Calculated properties

At the revTPSS level, Sr$_2$TiRuO$_6$ (#123) (remark: doubtful) shows a magnetic moment per atom of 0.07 Bohr magnetons per atom.

According to DFT (r2SCAN), CsNa$_7$Fe$_2$O$_6$ (#12) has a magnetic moment per atom of 0.50 Bohr magnetons per atom.

At the HSE03 level, Sr$_2$RuTaO$_6$ (#123) shows a magnetic moment per atom of 0.11 Bohr magnetons per atom.

According to DFT-PBE, RuFeNiAl (#216) (uniaxial strain ε = -1.6% along [111]) has a magnetic moment per atom of 1.02 Bohr magnetons per atom.

At the LAK level, Ce$_2$TeS (#123) (under biaxial strain of +1% in the (100) plane) shows a magnetic moment per atom of 0.62 Bohr magnetons per atom.

At the DFT-PBEsol level, Fe$_4$SbAs (#99) (under biaxial strain of -2.4% in the (110) plane) shows a magnetic moment per atom of 1.16 Bohr magnetons per atom.

According to PBE+U, BaMnSb$_2$ (#139) has a magnetic moment per atom of 0.00 Bohr magnetons per atom.

According to DFT (r2SCAN), B2 MnAu (Pm-3m) (+3% biaxial strain in the (111) plane) has a magnetic moment per atom of 0.00 Bohr magnetons per atom.

At the DFT (LDA) level, MoVTe$_4$ (#187) shows a magnetic moment per atom of 0.13 Bohr magnetons per atom.

At the DFT-PBE level, PtCo$_2$Ni (#123) (in the FeCo$_2$Ni lattice) shows a magnetic moment per atom of 1.12 Bohr magnetons per atom.

According to DFT-PBEsol, rutile manganous fluoride has a magnetic moment per atom of 0.00 Bohr magnetons per atom.

At the PW91 level, BaNi2N2O8 (R-3) shows a magnetic moment per atom of 0.00 Bohr magnetons per atom.

At the PBE+U level, CsTl$_2$VF$_6$ (#148) shows a magnetic moment per atom of 0.00 Bohr magnetons per atom.

According to DFT-PBE, rhombohedral Cr2Se3 (R-3) (+1.2% biaxial strain in the (0001) plane) has a magnetic moment per atom of 1.20 Bohr magnetons per atom.

According to DFT-PBE, TaV$_3$O$_8$ (#47) (in the TaNb$_3$O$_8$ lattice) has a magnetic moment per atom of 0.33 Bohr magnetons per atom.

Measurements on unstrained Fe0.3333Co0.3333Ni0.3333 (alloy, Fm-3m) find a saturation moment per atom of 1.7 μB (5 K, SQUID magnetometry). At the DFT-PBE level, FeCoNi (#44) (in the FeCoPt lattice) shows a magnetic moment per atom of 1.74 Bohr magnetons per atom.